Compound	Space group	System	Method	Remark	Result	measured
Cl1 Na1 O3	P2₁3	-	r2SCAN+rVV10	-	lattice parameter along the a axis 6.477 Å	a = 6.578 Å (powder, 305 K, X-ray diffraction)
distorted rutile MoO₂	-	-	HSE06+D3	in its own antiferromagnetic order	total magnetic moment per atom 0.00 Bohr magnetons per atom	-
perovskite KZnF₃	Pm-3m	-	revTPSS	-	calculated direct gap E_g^dir 5.65 eV	-
K2 Mo2 O7	P-1	-	r2SCAN+rVV10	-	cohesive energy E_coh 5.35 eV atom⁻¹	-
Mn1 Nb2 O6	Pbcn	-	PBE+D3	D3 may have made this false; in its own antiferromagnetic order	total magnetic moment per atom 0.00 Bohr magnetons per atom	-
Bi3 Fe1 Mo2 O12	C2/c	-	HSE06+D3	D3 may have made this false	heat of formation -1.67 eV atom⁻¹	-
weissbergite (TlSbS₂)	P-1	-	r2SCAN+rVV10	-	cohesive energy E_coh 3.24 eV atom⁻¹	-
O3 Sr1 Zr1	Pnma	-	HSEsol	-	calculated direct gap E_g^dir 5.37 eV	-
Co3Sn2S2	R-3m	-	optB86b-vdW	-	V/N 15.4 Å^3/atom	volume = 15.54 Å³/atom (diffraction)
magnesite (MgCO₃)	-	-	LAK	-	lattice parameter along the a axis 4.634 Å; lattice constant c 14.975 Å	a = 4.633, c = 15.016 Å (magnesite)
tetragonal AgInSe₂	-	-	optB86b-vdW	-	heat of formation -0.35 eV atom⁻¹	formation enthalpy = -241.8 kJ/mol
demicheleite-(Br) (BiSBr)	Pnma	on the r2SCAN+rVV10 structure	r2SCAN0	-	calculated direct gap E_g^dir 3.71 eV	BiSBr (Pnma): smallest direct gap = 1.97 eV (nanostructure, diffuse reflectance)
Fe1 Pb4 S14 Sb6	P2₁/c	-	revPBE+D3	D3 may have made this false	lattice parameter along the a axis 3.937 Å; length of lattice vector b 18.707 Å; lattice constant c 15.500 Å; lattice parameter β 91.82 °	-
Nd4InSbS9	P43212	-	HSE06	4f levels left out	calculated energy band gap 3.13 eV	Nd4InSbS9 (tetragonal): band gap = 2.12 eV
Al1 Sb1	F-43m	-	r2SCAN	-	lattice parameter along the a axis 6.178 Å	a = 6.136 Å (sphalerite, 298 K)
Fe2 Ge3	P-4c2	-	vdW-DF-cx	-	heat of formation -0.20 eV atom⁻¹	-
Ba3 O15 Sr2 Ti5	C2/m	-	r2SCAN0	-	V/N 12.2 Å^3/atom	-
zinc blende AlAs	-	on the r2SCAN structure	r2SCAN with independent particles and HSE06's gap, where absorption reaches 1 per μm	by direct transitions alone, 0.82 eV above the indirect gap	calculated optical gap 2.92 eV	band gap = 2.16 eV (298 K)
spinel ZnCr₂S₄	Fd-3m	-	r2SCAN-L	-	V/N 17.8 Å^3/atom	volume = 17.78 Å³/atom (diffraction)
tetragonal FeTe	-	-	r2SCAN+D4	in its own antiferromagnetic order	total magnetic moment per atom 0.00 Bohr magnetons per atom	-
rhombohedral InSe	-	-	SCAN	-	heat of formation -0.63 eV atom⁻¹	formation enthalpy = -118 kJ/mol, or -0.6115 eV/atom (rhombohedral, 298 K)
NaCl-type BaS	-	-	r2SCAN+D3	-	bulk modulus K 46 GPa	bulk modulus = 55.1 GPa (diamond-anvil powder XRD)
tellurantimony (Sb₂Te₃)	-	-	r2SCAN+rVV10	-	bulk modulus K 31 GPa	bulk modulus = 36.1 GPa (alpha, rhombohedral, powder, equation of state from earlier experiments)
Ba2SmInSe5	Cmc21	-	r2SCAN	-	V/N 30.8 Å^3/atom	volume = 29.67 Å³/atom (153 K, diffraction)